Within DFT-r2SCAN, a ZnB6N6(001) slab (Cm) is found to have a surface energy of 0.06 J/m².

BiVO3 (R3c) was studied in DFT-r2SCAN, where its largest atomic moment equals 1.50 μB, its magnetisation equals 0.38 T and its lead of parallel spins over the best other order equals 1 meV per magnetic atom.

Within DFT-HSE06, La4Si2PO8Cl (Pnma) is found to have a theoretical band gap with spin-orbit coupling of 3.06 eV.

Y2ZnSe4 (Cmcm) was studied in G₀W₀@r2SCAN (with r2SCAN's spin-orbit coupling added), where its theoretical least direct gap by G0W0 with spin-orbit coupling equals 3.00 eV and its theoretical excess of the least direct gap over the band gap by G0W0 with spin-orbit coupling equals 0.32 eV.

Ta21Se5S4 (P4) was studied in r2SCAN+rVV10, where its magnetic moment equals 0.00 μB per atom.

Within DFT-r2SCAN, Cs2CaI4 (I4/mmm) is found to have a theoretical least direct gap of 4.34 eV.

Within DFT-r2SCAN, a Co8Ge(301) slab (I4/mmm) (slab: large) is found to have an adsorption energy of O by r2SCAN of -0.26 eV.

Within r2SCAN+rVV10, HfRuTe4 (Pnma) is found to have a formation energy of -0.53 eV per atom.

a ZrFeCo(301) slab (Imma) was studied in DFT-r2SCAN, where its surface energy equals 2.41 J/m².

Within DFT-PBEsol, KTlLa4O4Te3 (I4mm) is found to have a magnetic moment of 0.00 μB per atom.

Within DFT-HSE06, Rh2Ge3Te3 (Cc) is found to have a theoretical band gap of 0.00 eV.

Experimentally, Ga2O3 (R-3c) has a band gap of 5.1 eV (α, corundum). alpha-gallium oxide was studied in evGW0, where its theoretical band gap equals 5.50 eV.

Hf2Ta4Rh5Ir2Sb7 (C2) was studied in DFT-r2SCAN, where its formation energy equals -0.71 eV per atom.

Within r2SCAN+U, Al4Mo2O9 (P-3c1) is found to have a density of 5.13 g/cm³ and an energy above competing phases of 22 meV/atom.

Pb4BiMg2Nb3O20 (Amm2) was studied in DFT-r2SCAN, where its magnetic moment equals 0.00 μB per atom.

Within RPBE, a ScTiN2(10-14) slab (R-3m) (slab: large) is found to have an adsorption energy of H by RPBE of 0.57 eV.

Within DFT-HSE06, Si6O11S2 (C2) is found to have a theoretical band gap of 3.29 eV.

Within DFT-HSE06, Y2ThGeON4 (I4/mcm) is found to have a theoretical least direct gap of 3.65 eV and a theoretical band gap with spin-orbit coupling of 3.48 eV.

C15 TaCo2 (Fd-3m) was studied in DFT-r2SCAN, where its formation energy equals -0.10 eV per atom.

Co24Al5 (I-43m) was studied in DFT-r2SCAN, where its largest atomic moment equals 1.87 μB, its magnetisation equals 1.46 T, its size of the spin polarisation at Fermi level equals 61 % and its lead of parallel spins over the best other order equals 176 meV per magnetic atom.

Cd3Al2Ge3O12 (Ia-3d) was studied in DFT-HSE06, where its theoretical least direct gap equals 4.26 eV.

Within DFT-HSE06, Na6VO4(O2)2 (P2_1/m) (remark: the magnetic order is undecided) is found to have a largest atomic moment of 0.19 μB, a magnetisation of 0.05 T and a lead of parallel spins over the best other order of 0.0 meV per magnetic atom.

K2CdGeO4 (Pc) was studied in DFT-HSE06, where its theoretical least direct gap equals 4.11 eV, its theoretical band gap with spin-orbit coupling equals 3.97 eV, its density equals 3.89 g/cm³ and its energy above competing phases equals -19 meV/atom.

ordered Zr0.25Ti0.75N (Cmmm) was studied in DFT-r2SCAN, where its shear modulus equals 183 GPa and its Young's modulus equals 451 GPa.

Na3ErI6 (C2) was studied in r2SCAN+rVV10 (remark: 4f moments left out), where its magnetic moment equals 0.00 μB per atom.

K2YScSe4 (P2/m) was studied in DFT-HSE06, where its theoretical band gap equals 2.50 eV.

Be2Ga5P5Se2 (Imm2) was studied in DFT-HSE06, where its theoretical band gap equals 2.30 eV.

a Fe2Co3Ga(10-14) slab (P-3m1) was studied in DFT-r2SCAN, where its work function equals 4.75 eV.

As measured, CuAlTe2 (I-42d) has a density of 5.5 g/cm³ (chalcopyrite). chalcopyrite copper aluminum ditelluride was studied in r2SCAN+rVV10, where its density equals 5.31 g/cm³, its energy above competing phases equals -32 meV/atom and its cohesive energy equals 3.62 eV/atom.

Ca2Pb2MgSnTe6 (C2/m) was studied in r2SCAN+rVV10, where its volume equals 32.1 Å³ per atom.

As measured, LiCrTe2 (P-3m1) has an ordered moment of 2.36 μB (for Cr, 4 K, neutron powder diffraction). LiCrTe2 (P-3m1) was studied in DFT-r2SCAN, where its largest atomic moment equals 3.21 μB, its magnetisation equals 0.00 T and its lead of parallel spins over the best other order equals -3 meV per magnetic atom.

Within DFT-r2SCAN, Hf2Zr4Pb2SnC4 (P3m1) is found to have a density of 9.61 g/cm³, an energy above competing phases of 35 meV/atom, a cohesive energy of 6.57 eV/atom and a states at Fermi level of 0.27 per eV per atom.